Simulation summary

| crystal | space group | case | measured | theory | volume [Å³ per atom] |
|---|---|---|---|---|---|
| K2NaBiF6 | P4/mmm | - | - | PBEsol | 18.7 |
| KAlMo2O8 | P-3m1 | at 1.5 GPa | - | PET-OMat-S (machine-learned potential) | 15.8 |
| orthorhombic AuCuSn8 | C222 | uniaxially strained by +0.8% along [010] | - | SevenNet-0 (machine-learned potential) | 25.5 |
| trigonal SnO2 (stannic oxide) | P3_221 | - | SnO2 (P42/mnm): volume 11.92 Å³/atom (diffraction) | PBEsol | 16.7 |
| rhombohedral Al4C2Sn | R3m | at p = 8 GPa | - | PBE+D3(BJ) | 14.1 |
| monoclinic GePb4C | Cm | - | - | PET-MAD-S 1.6 (machine-learned potential) | 29.1 |
| hexagonal Pt2Si (diplatinum silicide) | P6_3/mmc | at p = 12 GPa | Pt2Si (I4/mmm) at ambient pressure: volume 15.49 Å³/atom (diffraction) | PET-OMat-S (machine-learned potential) | 14.3 |
| rock-salt lanthanum monoselenide | Fm-3m | - | volume 27.82 Å³/atom (diffraction) | PBE | 28.5 |
| monoclinic Mg3GeO4 | Cm | - | - | rVV10 | 11.2 |
| cubic ThFe2 | Fd-3m | at p = 3 GPa | ThFe2 (I4/mmm) at ambient pressure: volume 26.69 Å³/atom (diffraction) | r2SCAN | 16.9 |
| tetragonal NaZnAs | P4/nmm | ε_biax = +2.25% in the (001) plane | - | PBE | 21.5 |
| tetragonal FePt2Ni | P4/mmm | uniaxially strained by +2% along [001] | - | SevenNet-0 (machine-learned potential) | 13.6 |
| Re | Fm-3m | - | Re (P63/mmc): volume 14.71 Å³/atom (diffraction) | LDA | 14.3 |
| cubic perovskite lead metastannate | - | - | PbSnO3 (Fd-3m): volume 15.39 Å³/atom (diffraction) | r2SCAN | 13.6 |
| orthorhombic RuCo3Si8 | Cmmm | ε_biax = -1.5% in the (001) plane | - | GFN1-xTB (tight binding) | 14.2 |
| orthorhombic SnGeSi14 | Amm2 | - | - | GFN1-xTB (tight binding) | 22.6 |
| hexagonal ZnSiN2 (zinc silicon nitride) | P-6m2 | - | - | r²SCAN+D3(BJ) | 11.4 |
| monoclinic CdBiO2Cl | P2_1/m | - | volume 18.65 Å³/atom (293 K, diffraction) | PBE+D3(BJ) | 19.1 |
| monoclinic HfNbGe2Si2 | C2 | uniaxially strained by +0.5% along [010] | - | PBE | 16.4 |
| orthorhombic MgZnSeTe | Pmm2 | ε_biax = +0.5% in the (001) plane | - | PBEsol+U | 27.2 |
| orthorhombic RbAlF4 (rubidium tetrafluoroaluminate) | Pmmn | - | volume 13.63 Å³/atom (diffraction) | PBE | 14.6 |
| trigonal WNbSe2Te2 | P3m1 | - | - | rev-vdW-DF2 | 23.6 |
| rhombohedral MgBr2 (magnesium dibromide) | R-3m | - | - | PBE+D3(BJ) | 26.4 |
| cubic ScNaSn | F-43m | - | - | PET-MAD-S 1.6 (machine-learned potential) | 25.6 |
| Cd2ZnTe3 | I-4m2 | -2% uniaxial strain along [001] | - | bond-order (force field) | 31.6 |
| cubic HfZrW4 | F-43m | - | - | PBE | 18.6 |
| orthorhombic ScCrGe2 | Cmcm | - | - | PET-OMat-S (machine-learned potential) | 18.1 |
| cubic VNiSi | F-43m | - | - | PBEsol | 13.3 |
| orthorhombic In2Al2P3Sb | Cmm2 | - | - | PET-OMAD-S (machine-learned potential) | 24.8 |
| tetragonal InGaN2 | I-42d | - | - | PET-OMAD-S (machine-learned potential) | 13.3 |
| HfTiO4 | I-4m2 | at 15 GPa | - | PBE+U | 12.2 |
| ZnSb2 | Pa-3 | - | - | LDA | 23.4 |